Calculated properties

DFT (PBE) run on orthorhombic intermetallic W₂IrAg (space group Pmm2) finished: density of states within about 0.2 eV of the Fermi level = 0.653 states/eV per atom, mean Fermi velocity = 3.944 10⁵ m/s
DFT-LDA run on LiHgP (space group F-43m) finished: longitudinal speed of sound in a polycrystal = 3.970 km/s, transverse speed of sound in a polycrystal = 2.250 km/s, elastic Debye temperature = 283.8 K
PET-OMAD-S (machine-learned potential) run on CsCl-type BeNi finished: volume = 8.6 Å³/atom
PET-OMAD-S (machine-learned potential) run on hexagonal lanthanum indium germanide (LaInGe) (space group P6₃/mmc) finished: lowest optical phonon at the zone centre (negative if imaginary) = -60.98 cm⁻¹
DFT (PBEsol) run on half-Heusler lithium zinc nitride finished: volume = 9.6 Å³/atom; vs lab value: volume = 9.67 Å³/atom (diffraction)
PET-OMAD-S (machine-learned potential) run on cubic intermetallic Sr₃Ca (space group Pm-3m) finished: energy of formation = 0.01 eV/atom
rVV10 run on YScGaN3 (space group P3m1), -2.25% biaxial strain in the (0001) plane finished: hole mass (harmonic mean over directions) = 0.569 m_e
TPSS run on rutile stannic oxide (space group P4₂/mnm), Pnnm before geometry optimization finished: energy relative to the rutile structure = 0.000 meV/atom
LDA (VWN) run on tetragonal scandium gallium nitride (Sc₂GaN₃) (space group I4/mmm) finished: hole mass (harmonic mean over directions) = 0.343 m_e
DFT (PBEsol) run on rutile-type magnesium dihydride, -1% uniaxial deformation along [110] (remark: doubtful) finished: mean transverse strain = 0.140 %
DFT (PBEsol) run on tetragonal In₂AlPAs₂ (space group I-4m2), keeping the In₂GaPAs₂ lattice finished: hole mass (harmonic mean over directions) = 0.109 m_e
DFT-LDA run on rock-salt lead(II) selenide (space group Fm-3m), -2% uniaxial deformation along [001] finished: energy relative to the unstrained cell = 5.328 meV/atom, uniaxial stress, positive in tension = -3.311 GPa
DFT (r2SCAN) run on cubic sodium lithium selenide (NaLi₇Se₄) (space group P-43m) finished: energy of mixing from Li2Se and Na2Se in the Fm-3m structure = 23.91 meV/atom
DFT (PBEsol) run on NiCu2In (space group F-43m) finished: resistivity times mean free path, ρλ (mean over directions) = 7.123 10⁻¹⁶ Ω m²
PET-OMat-S (machine-learned potential) run on platinum, 1.5 GPa finished: volume = 15.5 Å³/atom; vs lab value: Pt (Fm-3m) at ambient pressure: volume = 15.08 Å³/atom (diffraction)
DFT (r2SCAN) run on tetragonal Sn₂GeSi (space group P-4m2), +3% uniaxial deformation along [001] finished: volume = 28.3 Å³/atom
Tersoff (force field) run on gallium(III) arsenide, 1 GPa finished: volume = 22.3 Å³/atom; vs lab value: GaAs (F-43m) at ambient pressure: volume = 22.59 Å³/atom (diffraction)
DFT (PBEsol) run on trigonal hafnium molybdenum carbide (HfMoC) (space group P3m1) (remark: doubtful) finished: resistivity from phonons at 300 K (along c) = 139.6 μΩ cm, electron-phonon coupling constant λ = 0.637
revTPSS run on B3 zinc(II) oxide finished: volume = 11.9 Å³/atom; vs lab value: ZnO (P63mc): volume = 11.90 Å³/atom (293 K, diffraction)
r2SCAN+SOC run on hcp lanthanum metal, 4 GPa finished: calculated band gap = 0.00 eV; vs lab value: La (Fm-3m) at ambient pressure: band gap = 0 eV (a metal, no gap)
DFT (r2SCAN) run on HfTaC2 (space group P4/mmm), 1 + 1 superlattice finished: density of states within about 0.4 eV of the Fermi level = 0.246 states/eV per atom, shear modulus (Hill average) = 217.5 GPa, Young's modulus (Hill average) = 522.2 GPa, Drude plasma energy (mean over directions) = 6.712 eV, Drude plasma energy (in the basal plane) = 6.562 eV, Drude plasma energy (along c) = 7.003 eV; vs lab value: HfTaC2 (alloy, Fm-3m): Young's modulus = 549 GPa (95.7% dense)
GFN1-xTB (tight binding) run on CuAu-ordered InGaP₂, ε_biax = -2% in the (001) plane finished: volume = 23.6 Å³/atom
PET-OMAD-S (machine-learned potential) run on tetragonal Hf₄Si₃GeS₄ (space group I-42m) finished: bulk modulus = 138 GPa
optB88-vdW run on rhombohedral dibarium nitride (space group R-3m), ε_biax = +2% in the (0001) plane finished: calculated band gap = 0.00 eV; vs lab value: unstrained Ba2N (R-3m): band gap = 0 eV (metallic, no gap)
DFT (r2SCAN) run on CsCl-type RuTi finished: density of states within about 0.2 eV of the Fermi level = 0.225 states/eV per atom, mean Fermi velocity = 7.494 10⁵ m/s, Drude plasma energy (mean over directions) = 4.715 eV, resistivity times mean free path, ρλ (mean over directions) = 16.53 10⁻¹⁶ Ω m²
DFT (PBE) run on tetragonal InAl₂NAs₂ (space group I-4m2) finished: elastic constant C44 = 40.50 GPa, Poisson's ratio (Hill average) = 0.302, Vickers hardness (empirical estimate) = 5.335 GPa, longitudinal speed of sound in a polycrystal = 5.173 km/s, transverse speed of sound in a polycrystal = 2.753 km/s, elastic Debye temperature = 338.8 K
hybrid DFT (HSE06) run on antifluorite dipotassium selenide (space group Fm-3m) finished: calculated band gap = 3.12 eV
DFT-LDA run on Ti2AlN (space group P63/mmc), +1% biaxial strain in the (0001) plane, other dimensions held finished: density of states within about 0.2 eV of the Fermi level = 0.477 states/eV per atom
PET-OMAD-S (machine-learned potential) run on B1 potassium fluoride finished: volume = 18.7 Å³/atom; vs lab value: volume = 19.11 Å³/atom (diffraction)
DFT (PBE) run on cubic titanium monocarbide, strained +1.12% in shear between [110] and [001] finished: density of states within about 0.2 eV of the Fermi level = 0.152 states/eV per atom, mean Fermi velocity = 5.492 10⁵ m/s, Drude plasma energy (mean over directions) = 3.559 eV, resistivity times mean free path, ρλ (mean over directions) = 23.66 10⁻¹⁶ Ω m², energy relative to the unstrained cell = 0.635 meV/atom, shear stress = 1.815 GPa
DFT (PBEsol) run on trigonal trimagnesium diantimonide, +1% uniaxial deformation along [11-20] finished: volume = 25.9 Å³/atom; vs lab value: unstrained Mg3Sb2 (P-3m1): volume = 26.18 Å³/atom (diffraction)
DFT (PBEsol) run on trigonal GaAl₂NP₂ (space group P3m1) finished: bulk modulus = 103 GPa